compound & space group & system & functional & result & observed \\
\hline
NbCu & P-6m2 & - & DFT (LDA) & electronic DOS in a window of about ±0.2 eV centered on the Fermi energy 0.777 states/eV per atom; average v_F 5.114 10⁵ m/s & - \\
SnSiGe2 & P3m1 & -1% biaxial strain in the (0001) plane & PET-MAD-S 1.6 (machine-learned potential) & E(ε) − E(0) 2.203 meV per atom; average in-plane stress (σ_xx + σ_yy)/2 (tensile > 0) -1.425 GPa & - \\
VCoSi & F-43m & - & DFT (r2SCAN) & effective mass of electrons 0.40 m₀ & - \\
TaNbCo6 & P-6m2 & +2.4% biaxial strain in the (0001) plane, other dimensions held & DFT-PBE & electronic DOS in a window of about ±0.2 eV centered on the Fermi energy 1.033 states/eV per atom & - \\
wurtzite aluminium arsenide & - & - & GFN1-xTB (tight binding) & wavenumber of the lowest-lying optical phonon at the Brillouin zone centre (negative if imaginary) 38.26 1/cm & - \\
NaAgLi2H8N4 & C2 & +1.2% uniaxial strain along [001] & DFT-PBEsol & volume per atom 9.7 A^3/atom & - \\
K3TaNb2O9 & P4/mmm & - & DFT (r2SCAN) & volume per atom 12.8 A^3/atom & - \\
wurtzite ZnO & P63mc & +1.5% uniaxial strain along [0001] & rigid-ion Morse (force field) & volume per atom 11.7 A^3/atom & unstrained ZnO (P63mc): volume = 11.80 Å³/atom (diffraction) \\
Na6Cl5I & Cmmm & +1.5% biaxial strain in the (001) plane & DFT-PBEsol & E(ε) − E(0) 1.186 meV per atom; average in-plane stress (σ_xx + σ_yy)/2 (tensile > 0) 0.760 GPa & - \\
ZrTiSiN & R3m & - & DFT (r2SCAN) & formation energy per atom -1.13 eV atom⁻¹ & - \\
SrZrN2 & R-3m & -0.8% biaxial strain in the (0001) plane & DFT (LDA) & wavenumber of the lowest-lying optical phonon at the Brillouin zone centre (negative if imaginary) 114.5 1/cm & - \\
Cs2AgYCl6 & Fm-3m & +3% uniaxial strain along [001] & DFT-PBEsol & effective mass of electrons 0.37 m₀ & - \\